Simulation summary

| Formula | Space group | Case | Functional | Remark | Result | expt. |
|---|---|---|---|---|---|---|
| Al<sub>2</sub>GaN<sub>3</sub> | Cm, #8 | - | GGA-PBE | - | hole mass (harmonic mean over directions) 0.652 m_e | - |
| MoS<sub>4</sub>Sn | - | nanosheet, under an in-plane biaxial strain of +2% | GGA-PBEsol | - | density of states within about 0.2 eV of the Fermi level 0.437 states/eV per atom; energy relative to the unstrained cell 8.691 meV/atom; mean in-plane stress, positive in tension 1.750 N/m | - |
| ClPbSbSn | R3m, #160 | +2% (0001) biaxial strain, out-of-plane dimension fixed | r²SCAN | - | energy relative to the unstrained cell 6.260 meV/atom; mean in-plane stress, positive in tension 1.600 GPa | - |
| As<sub>2</sub>Ge<sub>2</sub>Te<sub>5</sub> | P-3m1, #164 | - | GLLB-SC | - | electron effective mass 0.09 electron masses | - |
| AlNaPt<sub>3</sub> | P6/mmm, #191 | uniaxial [0001] strain of -2% | TPSS | doubtful | density of states within about 0.2 eV of the Fermi level 0.323 states/eV per atom | - |
| delafossite CuLaO<sub>2</sub> | R-3m, #166 | - | GGA-PBEsol | - | volume 17.8 Å³ per atom | volume = 18.10 Å³/atom (diffraction) |
| BiDyPt | F-43m, #216 | -2.25% biaxial strain parallel to (001) | GGA-PBE | - | volume 25.4 Å³ per atom | - |
| CoH<sub>2</sub>O<sub>2</sub> | P-3m1, #164 | - | PBE+D2 | - | magnetic moment 0.60 μB per atom | - |
| B<sub>5</sub>N<sub>2</sub>P<sub>3</sub> | R3m, #160 | - | PET-OMAD-S (machine-learned potential) | - | lowest optical phonon at the zone centre (negative if imaginary) 160.1 cm⁻¹ | - |
| α-manganese monoarsenide | P6<sub>3</sub>/mmc, #194 | - | r²SCAN | - | magnetic moment 1.71 μB per atom | saturation moment per atom = 1.7 μB (NiAs type, 0 K) |
| Mo | Im-3m | - | GGA-PBE | - | elastic constant C44 102.8 GPa | C44 = 109.2 GPa (single crystal, 273 K) |
| SnGe2 | P3m1 | - | MACE-MPA-0 (machine-learned potential) | - | formation energy 0.04 eV per atom | - |
| C<sub>8</sub>Hf<sub>4</sub>W<sub>3</sub>Zr | Cm, #8 | -2.4% biaxial strain parallel to (001) | GGA-PBE | - | density of states within about 0.4 eV of the Fermi level 0.260 states/eV per atom | - |
| orthorhombic CaCl2 | Pnnm | +2.4% biaxial strain in the (010) plane | GW (G0W0 from PBE) | - | calculated smallest direct gap 8.125 eV | unstrained CaCl2 (Pnnm): band gap = 10.5 eV (single crystal, XPS and quantum yield) |
| Mg<sub>4</sub>O<sub>7</sub>Zn<sub>3</sub> | Imm2, #44 | - | GGA-PBE | - | lattice constant a 3.035 Å; lattice constant b 4.283 Å; lattice constant c 21.22 Å; density 4.878 g/cm³; mean distance to the nearest neighbour 2.129 Å; shortest distance from O to its first shell of neighbours 2.111 Å | - |
| GaHgSe<sub>2</sub> | I-42m, #121 | - | MACE-MPA-0 (machine-learned potential) | - | volume 26.9 Å³ per atom | - |
| lutetium orthoniobate | P-4m2, #115 | - | GGA-PBEsol | without LO-TO splitting | highest zone-center phonon 643 cm⁻¹ | - |
| CoZn<sub>3</sub> | P4<sub>2</sub>/mnm, #136 | - | SevenNet-l3i5 (machine-learned potential) | without LO-TO splitting | highest zone-center phonon 353 cm⁻¹ | - |
| Mo3WSe8 | - | sheet | r²SCAN | doubtful: it includes the strain energy of another functional's geometry | formation energy -0.60 eV per atom | - |
| CsF<sub>6</sub>MgMn | Imma, #74 | - | r²SCAN | - | calculated gap between filled and empty bands at the mesh's k-points, which can be wider than the band gap (0 if under 0.1 eV) 1.07 eV | - |
| MoTe<sub>4</sub>W | - | nanosheet | r²SCAN | without LO-TO splitting | highest zone-center phonon 284 cm⁻¹ | - |
| TaNbRu6 | P4/mmm | - | PET-OMat-S (machine-learned potential) | - | lowest optical phonon at the zone centre (negative if imaginary) 100.9 cm⁻¹ | - |
| trirutile-type lithium hexafluorotitanate | - | - | B3LYP | - | calculated smallest direct gap 6.816 eV | - |
| Cd<sub>2</sub>HgS<sub>4</sub>Zn | P3m1, #156 | - | GGA-PBEsol | - | volume 23.5 Å³ per atom | - |